Calculated properties

- GaFe (P4/mmm, No. 123): DFT-r2SCAN calculated band gap 0.00 eV
- AlPO4 (Cm, No. 8): DD-RSH-CAM calculated band gap 8.31 eV; vs experiment: AlPO4 (phase not stated): optical gap 8.1 eV
- ZrFeO4 (Pc, No. 7): r2SCAN+U maximum on-site magnetic moment 3.27 μB, saturation magnetization 0.00 T, energy change from FM to the most stable non-FM ordering -11.7 meV per magnetic atom
- Fe6Co7Ni10Si7O40 (Cm, No. 8): DFT-HSE06 calculated band gap 2.28 eV
- Fe4ZrSi2 (Pnnm, No. 58): DFT-r2SCAN heat of formation -0.41 eV atom⁻¹
- V3MnO (P4/mmm): DFT-r2SCAN modulus of rigidity (G) 74 GPa, E 185 GPa
- Mg7Mn2V3O12 (P-1): r2SCAN+U net magnetization 0.00 μB/atom
- Bi3Fe (Pnma, No. 62), double counting: fixed, bands: r2scan, kelvin: 600: r2SCAN+DMFT at 600 K with a fixed double counting, paramagnetic calculated paramagnetic-phase band gap from dynamical mean-field theory 0.0 eV, largest long-lived local moment along one axis in paramagnetic DMFT 1.24 μB, maximum instantaneous local moment along a single axis (DMFT) 2.09 μB; vs experiment: Bi3Fe (phase not stated): band gap 0 eV (a metal, no gap)
- Fe8Nb3Sc (P3m1, No. 156): DFT-r2SCAN mass per unit volume 7.66 g/cm3, formation energy ΔE_cp relative to the most competing phases 9 meV per atom, cohesive energy of the solid 5.11 eV atom⁻¹, electronic density of states at the Fermi level N(E_F) 0.78 per eV per atom
- Pb8Pd8CoZr8Li (F-43m, No. 216): DFT-r2SCAN (remark: the magnetic order is undecided) net magnetization 0.08 μB/atom
- Sb2Se2S (P-3m1, No. 164): G0W0 with spin-orbit coupling calculated band gap 0.30 eV; vs experiment: Sb2Se2S (alloy, Pnma): band gap 1.25 eV (nanostructure, optical absorption)
- Cs2KOsO6 (Pmn21): DFT-r2SCAN volume per atom 18.7 Å³ per atom